First-principles data

TaCo3 (space group P63/mmc, No. 194), Ni on the Co site (Ni_Co), site fraction 1/18 by PBEsol -> substitution energy -0.1 eV
CrAl8(001) slab (space group I4/mmm, No. 139), 3.9 Å thick layer by HSE06 -> calculated band gap 0.0 eV
stannite Cu2CdGeSe4(100) slab (space group I-42m, No. 121), 5.7 Å thick layer by r2SCAN -> calculated band gap 1.0 eV [lab value: bulk Cu2CdGeSe4 (α, stannite type, I-42m): band gap = 1.29 eV]
TiNbC (space group R3m), neutral Ti vacancy (site 1 of 2), 24-atom cell, from the pure elements by PBEsol -> formation energy 4.4 eV
tetragonal MgF2(110) slab, 13.1 Å thick layer by HSE06 -> calculated smallest direct gap 8.277 eV [lab value: bulk MgF2 (P42/mnm): band gap = 12.4 eV (reflectance)]
Au3Zn (space group P-6m2, No. 187), Ag on the Zn site (Ag_Zn), site fraction 1/9 by HSE06 (remark: doubtful) -> density of states within about 0.4 eV of the Fermi level 0.339 states/eV per atom
VOCl (space group Pmmn, No. 59), 2D sheet, 2L by LDA+U -> calculated band gap 1.7 eV [lab value: bulk VOCl (Pmmn): band gap = 2.0 eV]
Zr2Pd3NiAl2 (space group P3m1), neutral Al vacancy (next to 3 Ni and 3 Pd), 32-atom cell by r2SCAN -> mean outward shift of the defect site's first shell of neighbours 0.000 Å, largest shift of a host atom 0.053 Å
AgTl3Te2(100) slab (space group P21/c, No. 14), 9.9 Å thick layer by TM (remark: doubtful: it includes the strain energy of another functional's geometry) -> surface energy 0.3 J/m2
SrIrSi(001) slab (space group P213, No. 198), 9.7 Å thick layer by r2SCAN -> mean distance to the nearest neighbour 2.507 Å, distance between the film's outermost nuclei 9.074 Å, shortest distance between two atoms 2.228 Å
Sr2Ca2Au (space group C2/m, No. 12), neutral Ca vacancy (V_Ca) (site 2 of 2), 30-site supercell, all Δμ = 0 relative to the elemental phases by vdW-DF-C09 (remark: doubtful: it includes the strain energy of another functional's geometry) -> formation energy 1.6 eV
Hf2RhNiCu2Al2 (space group P-4m2, No. 115), neutral Hf-on-Ni antisite defect (Hf_Ni), 32-site supercell, all Δμ = 0 relative to the elemental phases by r2SCAN-L (remark: doubtful: it includes the strain energy of another functional's geometry) -> formation energy 3.6 eV
NiCu5Al4 (space group Cm) by r2SCAN -> lattice constant a 11.69 Å, lattice constant b 4.074 Å, lattice constant c 6.496 Å
Sc3Rh4Ga (space group R-3m, No. 166), Cd on the Ga site (Cd_Ga), site fraction 1/4 by HSE06 -> substitution energy 1.2 eV
BaCuBi(11-20) slab (space group P-6m2, No. 187), 11.6 Å thick layer by HSE06 -> calculated band gap 0.5 eV
Mg4NbPd5 (space group P4/mmm, No. 123) by LAK -> density of states within about 0.4 eV of the Fermi level 0.382 states/eV per atom